Calculated properties

At the DFT-PBEsol level, trigonal Al2GaSb3 (P3m1) shows an atomic volume of 29.1 Å³/atom.

Measurements on ZrN (Fm-3m) find a volume of 11.99 Å³/atom (diffraction). At the DFT (LDA) level, rocksalt ZrN shows an atomic volume of 11.6 Å³/atom.

According to MACE-MPA-0 (machine-learned potential), rhombohedral Hg6ZnMgSeSTe6 (R3m) has an atomic volume of 33.6 Å³/atom.

At the PET-OMAD-S+D3(BJ) (machine-learned potential) level, monoclinic Sc3BiSeTe5 (Cm) shows an atomic volume of 26.0 Å³/atom.

At the DFT-PBEsol level, trigonal Ga3P2As (P3m1) shows an atomic volume of 20.9 Å³/atom.

According to MACE-MPA-0+D3(BJ) (machine-learned potential), rhombohedral Sn2CdCaO6 (R3) has an atomic volume of 13.4 Å³/atom.

As measured, SbI3 (R-3) has a volume of 42.20 Å³/atom (diffraction). At the SevenNet-0+D3(BJ) (machine-learned potential) level, trigonal SbI3 shows an atomic volume of 40.6 Å³/atom.

According to PET-MAD-S 1.6 (machine-learned potential), monoclinic Ga6PNAs3Sb (Cm) has an atomic volume of 21.0 Å³/atom.

At the DFT-PBEsol level, rhombohedral Ag3InO2 (R-3m) shows an atomic volume of 18.8 Å³/atom.

In experiments on ZrO2 (P42/nmc), the volume is 11.16 Å³/atom (diffraction). According to MACE-MPA-0 (machine-learned potential), t-ZrO2 has an atomic volume of 11.8 Å³/atom.

According to SevenNet-l3i5+D3(BJ) (machine-learned potential), trigonal Ga3InAl2As6 (P31m) has an atomic volume of 23.8 Å³/atom.

At the r²SCAN+D3(BJ)-ATM level, GeSi2O6 (C2) shows an atomic volume of 12.7 Å³/atom.

According to PBEsol+D3(BJ), CuAu-ordered GaAlAs2 has an atomic volume of 22.6 Å³/atom.

In experiments on GaNb3 (Pm-3n), the volume is 17.21 Å³/atom (diffraction). According to PET-OMat-S (machine-learned potential), A15 GaNb3 has an atomic volume of 17.5 Å³/atom.

At the PET-OMAD-S (machine-learned potential) level, Sn2GeC (P-4m2) shows an atomic volume of 21.6 Å³/atom.

According to DFT-PBEsol, trigonal NbTiZrN3 (P3m1) has an atomic volume of 10.5 Å³/atom.